Mg5CdHfO8 [Immm] was studied in r2SCAN meta-GGA (remark: doubtful: two programs disagree under PBEsol), where its reciprocal of the direction-averaged inverse hole effective mass equals 1.540 m_e. Within r2SCAN meta-GGA, V5NbC2N4 [Amm2] is found to have a V/N of 9.7 Å3/atom. BaMgOPo [P6_3mc] was studied in r²SCAN+rVV10, where its V/N equals 28.1 Å3/atom. NaRa2O6I [Fm-3m] was studied in TM, where its theoretical min. direct gap equals 2.527 eV. Hf2TiInC [P4/mmm] was studied in r2SCAN meta-GGA, where its electronic density of states near the Fermi level (within about 0.2 eV) equals 0.648 states/eV per atom, its intraband plasma frequency ωp (isotropic average) equals 3.218 eV, its ωp (basal plane) equals 3.442 eV, its c-axis unscreened plasma energy equals 2.716 eV, its orientationally averaged ρλ figure of merit equals 16.02 10⁻¹⁶ Ω m² and its ρ0λ within the basal plane equals 14.21 10⁻¹⁶ Ω m². MgSiO3 post-perovskite [Cmcm] (+2% uniaxial strain along [010]) was studied in r²SCAN+D4, where its V/N equals 8.2 Å3/atom. In experiments on unstrained MgSiO3 (Pbca), the volume is 10.41 Å³/atom (diffraction). ordered Cd0.25Zn0.5Hg0.25Se0.25Te0.75 [Cm] (-1% (001) biaxial strain) was studied in HSE06 hybrid DFT, where its theoretical band-gap energy equals 1.12 eV. Rb2Zn2OSe2 [C2/m] was studied in MACE-MPA-0 (machine-learned potential), where its heat of formation equals -1.15 eV atom⁻¹.